DFT results

At the MACE-MPA-0 (machine-learned potential) level, TlSb2 [#191] (remark: without LO-TO splitting) shows a top zone-centre optical mode of 53 1/cm.

At the DFT-PBEsol level, Fe5Si [#164] (remark: without LO-TO splitting) shows a top zone-centre optical mode of 355 1/cm.

At the EAM (force field) level, Ti3Cu7 [C2/m] (remark: without LO-TO splitting) shows a top zone-centre optical mode of 287 1/cm.

According to PET-OMat-S (machine-learned potential), V2TiSi2C5 [#156] (remark: without LO-TO splitting) has a top zone-centre optical mode of 789 1/cm.

At the MACE-MPA-0 (machine-learned potential) level, NpGa2 [#227] (remark: without LO-TO splitting) shows a top zone-centre optical mode of 214 1/cm.

According to SOGGA, Cd4Zn2S3Te3 [#156] (remark: without LO-TO splitting) has a top zone-centre optical mode of 318 1/cm.

According to DFT-PBEsol, AgAu2InBi2 [#115] (remark: without LO-TO splitting) has a top zone-centre optical mode of 128 1/cm.

According to DFT-PBEsol, CsRbCdFeH6 [P3m1] (remark: without LO-TO splitting) has a top zone-centre optical mode of 1679 1/cm.

At the MACE-MPA-0 (machine-learned potential) level, La2Rh4IrAs3 [P-4m2] (remark: without LO-TO splitting) shows a top zone-centre optical mode of 232 1/cm.

According to DFT-PBEsol, Mg2BeCd3Se6 [#156] (remark: without LO-TO splitting) has a top zone-centre optical mode of 522 1/cm.

According to rVV10, CO2-III [Cmce] (at 4 GPa) (remark: without LO-TO splitting) has a top zone-centre optical mode of 2313 1/cm. Experiment gives CO2 (alpha-CO2 (cubic), Pa-3) a highest zone-centre phonon of 2344 cm⁻¹ (film, 65 K, infrared transmission spectroscopy).

According to SevenNet-l3i5+D3(BJ) (machine-learned potential), In2Al3P5 [#160] (remark: without LO-TO splitting) has a top zone-centre optical mode of 425 1/cm.

According to EAM (force field), half-Heusler TiNiPb [F-43m] (remark: without LO-TO splitting) has a top zone-centre optical mode of 173 1/cm.

At the MACE-MPA-0 (machine-learned potential) level, K2MnCl4Br2 [I4/mmm] (remark: without LO-TO splitting) shows a top zone-centre optical mode of 324 1/cm.

At the DFT-PBEsol level, CsBe4As3 [P4/mmm] (remark: without LO-TO splitting) shows a top zone-centre optical mode of 548 1/cm.

According to PET-OMAD-S+D3(BJ) (machine-learned potential), tetragonal CHN (under 1 GPa) (remark: without LO-TO splitting) has a top zone-centre optical mode of 3014 1/cm.

At the DFT-r2SCAN level, FeNi6Cu [P4/mmm] (remark: without LO-TO splitting) shows a top zone-centre optical mode of 296 1/cm.

At the DFT-r2SCAN level, Ca2IrBiO6 [R-3] (remark: without LO-TO splitting) shows a top zone-centre optical mode of 585 1/cm.

At the MACE-MPA-0 (machine-learned potential) level, Y3ScIn4O12 [#6] (remark: without LO-TO splitting) shows a top zone-centre optical mode of 595 1/cm.

According to PET-OMat-S (machine-learned potential), Pr5P4S [#71] (remark: without LO-TO splitting) has a top zone-centre optical mode of 272 1/cm.

According to GFN1-xTB (tight binding), Bi4SnSe4 [#12] (remark: without LO-TO splitting) has a top zone-centre optical mode of 183 1/cm.

According to r2SCAN+D3(BJ), C22H18O2 [P-1] (at 0.5 GPa) (remark: without LO-TO splitting) has a top zone-centre optical mode of 3230 1/cm.

At the DFT-PBEsol level, HfGe7N8O4 [#44] (remark: without LO-TO splitting) shows a top zone-centre optical mode of 996 1/cm.

At the rVV10 level, ReMo3S7Se [P3m1] (remark: without LO-TO splitting) shows a top zone-centre optical mode of 437 1/cm.